Formula; Symmetry; Case; lab value; Method; Enthalpy of formation [eV/atom]
In14Ga13As2P27; R3; -; -; r2SCANh; -0.39
Cr3Sn4Sb3O20; Cmm2; -; -; DFT-r2SCAN; -1.92
Ru2AlGeSi; P4/mmm; -; -; DFT-r2SCAN; -0.55
NaBa8Sr6Gd(O2)16; P1; -; -; DFT-r2SCAN; -2.04
BaZrO3; Imma; -; BaZrO3 (Pm-3m): formation enthalpy -1780 kJ/mol, or -3.689 eV/atom (298 K, Barin's thermochemical tables); DFT-r2SCAN; -3.60
LaScGe; I4/mmm; spin polarisation off; -; DFT-r2SCAN; -0.80
K3Hg; Cmcm; -; -; r2SCAN+rVV10; -0.09
LaNiO3; P21/m; -; -; DFT-r2SCAN; -2.29